Calculated properties

formula, symmetry, case, lab value, functional, remark, result
ordered MgGe₀.₅Sn₀.₅N₂, Pc, "(001) in-plane biaxial strain of +2%, no out-of-plane cell relaxation", -, PBE+D3(BJ), -, hole conductivity effective mass (directional harmonic mean) 0.517 m_e; energy relative to the unstrained structure 9.782 meV per atom; ⟨σ_∥⟩ (tension positive) 5.976 GPa
Ru₂CoSn, Fm3̄m, -, -, PBE, -, DOS within ~0.4 eV of E_F 1.332 states/eV per atom; spin polarization P close to the Fermi level -21.73 %; maximum local spin moment 1.837 Bohr magnetons
ordered Mg₀.₇₅Zn₀.₂₅Te, Pm3̄m, -, -, PBE, doubtful, DOS within ~0.2 eV of E_F 0.203 states/eV per atom
ScPb₂NbO₆, Pmm2, -, -, LDA, doubtful, hole conductivity effective mass (directional harmonic mean) 0.507 m_e
Fe₃CoNi₂, Pmmm, 7.5 GPa, -, PBE, -, lattice parameter a 2.484 Å; lattice parameter b 3.514 Å; lattice constant c 7.506 Å; calculated density 8.716 g/cm³; average nearest-neighbor distance ⟨d_NN⟩ 2.484 Å; shortest Co nearest-neighbour distance 2.484 Å
BaPdO₂, P4/mmm, -, -, PBEsol, -, E_form -1.61 eV per atom
ScSbSe₂Te, R3m, (0001) plane strained biaxially by -0.8%, -, LDA, -, calculated E_g 0.00 eV
HfZrC2, R-3m, -, -, PBE, -, "DOS within ~0.2 eV of E_F 0.147 states/eV per atom; Drude plasma energy ħω_p averaged over directions 3.304 eV; ħω_p,ab 3.288 eV; bare c-axis plasma frequency ω_p,c 3.336 eV; bulk resistivity × MFP, directional mean 29.73 10⁻¹⁶ Ω m²; in-plane ρ_0 × λ (⊥ c) 30.07 10⁻¹⁶ Ω m²"
Cr₂SO₉, Cmmm, -, -, PBE, -, calculated density 3.267 g/cm³; average nearest-neighbor distance ⟨d_NN⟩ 1.711 Å; lattice parameter a 6.892 Å; lattice parameter b 11.58 Å; lattice constant c 3.568 Å; average of the 6 shortest interatomic distances from the Cr site 1.818 Å
Na2HCl, R-3m, "+3% biaxial strain in the (0001) plane, other dimensions held", -, PBEsol, without LO-TO splitting, highest optical phonon frequency at Γ 616 cm^-1
FeCoB2, Pmn21, -, -, WC, -, magnetic moment 0.28 Bohr magnetons per atom
ordered GaP₀.₄As₀.₆, R3m, (0001) plane strained biaxially by -3%, "unstrained GaP0.4As0.6 (alloy, F-43m): band gap 1.91 eV (300 K)", PBE, -, calculated lowest direct band-gap energy E_dir 0.595 eV
SrBeTiPb₂, P4/nmm, -, -, PBEsol, -, spin polarization P close to the Fermi level -11.33 %
Sc3AlN4, R-3m, -1% uniaxial strain along [11-20], -, PBE, doubtful: the gap is so narrow that the bands may be inverted, average electron effective mass 0.28 m_e
Ta₃AlC₂, P6₃/mmc, (101̄0) plane strained biaxially by -1.5%, "unstrained Ta3AlC2 (P63/mmc): volume 13.18 Å³/atom (293 K, diffraction)", SevenNet-0 (machine-learned potential), -, average volume per atom 13.2 Å³ per atom
Ag₄BN₂Cl, P4/mmm, -, -, MACE-MPA-0 (machine-learned potential), -, E_form 0.11 eV per atom
VCo₃, I4/mmm, -, -, MACE-MPA-0 (machine-learned potential), -, bulk modulus 221 GPa
2H-CuGaO₂, -, (0001) plane strained biaxially by +2%, -, PET-OMAD-S+D3(BJ) (machine-learned potential), -, energy relative to the unstrained structure 7.433 meV per atom; ⟨σ_∥⟩ (tension positive) 5.354 GPa
Mo₂ZrN₃, P3̄m1, (0001) plane strained biaxially by +1%, -, PBE, -, lattice parameter a 3.028 Å; lattice constant c 16.46 Å; calculated density 8.261 g/cm³; average nearest-neighbor distance ⟨d_NN⟩ 2.186 Å; shortest N nearest-neighbour distance 2.138 Å; d_max from N to its first coordination shell 2.338 Å
BaCd₂P₂, P3̄m1, -, -, PET-OMAD-S (machine-learned potential), -, Voigt–Reuss–Hill shear modulus 32.12 GPa; E_Hill 80.54 GPa; elastic constant C11 104.3 GPa; elastic constant C12 31.54 GPa; elastic constant C13 33.34 GPa; elastic constant C33 86.89 GPa
KBiO2, R-3m, -, -, PBE, -, hole conductivity effective mass (directional harmonic mean) 2.551 m_e
LuScTa₂O₈, P2, -, -, PBE, doubtful, average electron effective mass 1.93 m_e
ordered CuS₀.₅Se₀.₅, P3m1, -, -, PET-OMat-S (machine-learned potential), -, lowest zone-centre optic mode frequency (negative when imaginary) -38.34 cm^-1
CuCrHfSe₄, P2/m, uniaxial strain ε = -1% along [001], -, HSE06, "doubtful: the step to a band edge, which was taken from another method's bands, may not hold here", calculated E_g 0.70 eV